DFT results

## CuAgAl2 in P-6m2
DFT-PBEsol results
cell volume per atom: 14.9 Å³/atom

## AuCu3-type In3Y
DFT-PBEsol results
cell volume per atom: 23.6 Å³/atom
expt.: volume = 24.33 Å³/atom (diffraction)

## titanium dioxide in Fd-3m, biaxially strained by +3% in the (001) plane
rigid-ion Morse (force field) results
cell volume per atom: 23.5 Å³/atom
expt.: unstrained TiO2 (P42/mnm): volume = 10.39 Å³/atom (diffraction)

## ordered AlAs0.5Sb0.5 in R3m, ε_[0001] = -1.5%, uniaxial
MACE-MPA-0 (machine-learned potential) results
cell volume per atom: 26.2 Å³/atom

## WC-type tantalum arsenide
PET-OMat-S (machine-learned potential) results
cell volume per atom: 17.6 Å³/atom

## MgPbS2 in P3m1
DFT-PBE results
cell volume per atom: 28.9 Å³/atom

## ordered Si0.5Ge0.5 in P1, 5 GPa
Tersoff (force field) results
remark: doubtful: it relaxed to a cell whose proportions differ from the given one's by over 8%
cell volume per atom: 18.4 Å³/atom

## Ni2PBr in P-6m2
DFT (r2SCAN) results
cell volume per atom: 15.3 Å³/atom

## ordered Sr0.5Ca0.5TiO3 in I-42m, ε_[110] = +1%, uniaxial
DFT-PBE results
cell volume per atom: 11.9 Å³/atom

## silver bismuthate in R-3
DFT-PBEsol results
cell volume per atom: 14.4 Å³/atom
expt.: volume = 14.81 Å³/atom (diffraction)

## Zr2NbO6 in Immm, 4 GPa
PET-MAD-S 1.6 (machine-learned potential) results
cell volume per atom: 10.6 Å³/atom

## Hf4Al2CN in P-3m1, -1.6% biaxial strain in the (0001) plane
DFT-PBE results
cell volume per atom: 16.0 Å³/atom

## Zr2HfN3 in P2/m
DFT-PBE results
cell volume per atom: 12.0 Å³/atom

## cubic perovskite barium titanate, biaxially strained by +1.2% in the (111) plane
PBE+U results
cell volume per atom: 13.5 Å³/atom
expt.: unstrained BaTiO3 (Pm-3m): volume = 12.87 Å³/atom (diffraction)

## MnFeNi6 in P4/mmm, +0.8% biaxial strain in the (001) plane
DFT-PBE results
cell volume per atom: 11.3 Å³/atom

## parkerite-type Bi2Pd3Se2, biaxially strained by +3% in the (010) plane
DFT-PBE results
cell volume per atom: 23.7 Å³/atom

## Ti2ZrBa3O9 in Amm2
PET-OMAD-S (machine-learned potential) results
cell volume per atom: 13.2 Å³/atom

## InPb in Pm-3m
DFT-PBE results
cell volume per atom: 29.9 Å³/atom

## Y4Fe13B4 in Cmmm
DFT-PBE results
cell volume per atom: 14.2 Å³/atom

## ordered Cd0.25Hg0.25Zn0.5S in P3m1, biaxially strained by -1% in the (0001) plane
DFT-PBE results
cell volume per atom: 23.0 Å³/atom

## orthorhombic nickel germanide
MACE-MPA-0 (machine-learned potential) results
cell volume per atom: 13.7 Å³/atom
expt.: volume = 13.40 Å³/atom (diffraction)

## Cd3S2Se in P3m1, biaxially strained by -1% in the (10-10) plane
DFT-PBEsol results
cell volume per atom: 25.5 Å³/atom

## LiInO2 in R-3m, +0.75% uniaxial strain along [0001]
DFT-PBEsol results
cell volume per atom: 10.9 Å³/atom

## ordered In0.5Ga0.25Al0.25P in P3m1, P3m1 chemical order, 30% hetero-pairs
DFT-PBE results
cell volume per atom: 23.6 Å³/atom

## TiMn6Al3As3 in P-6m2
PET-OMat-S (machine-learned potential) results
cell volume per atom: 14.0 Å³/atom

## RbPbI2Br in Pmmm
PBE+D3(BJ) results
cell volume per atom: 42.2 Å³/atom

## BiBa2ScO6 in P4/mmm
DFT (r2SCAN) results
cell volume per atom: 15.0 Å³/atom

## HfPbS3 in Pm-3m
PET-OMAD-S (machine-learned potential) results
cell volume per atom: 23.5 Å³/atom
expt.: HfPbS3 (Pnma): volume = 23.40 Å³/atom (diffraction)

## silicon in C2/m, ε_[100] = +3.6%, uniaxial
DFT-PBEsol results
cell volume per atom: 21.3 Å³/atom
expt.: unstrained Si (Fd-3m): volume = 20.02 Å³/atom (298 K, diffraction)

## In3PAs2 in P3m1
rSCAN results
cell volume per atom: 27.5 Å³/atom

## ordered In0.5Ga0.5Se in I222, biaxially strained by +1% in the (001) plane
PET-MAD-S 1.6 (machine-learned potential) results
cell volume per atom: 26.5 Å³/atom

## β-LiAl in Fd-3m
DFT (r2SCAN) results
cell volume per atom: 15.8 Å³/atom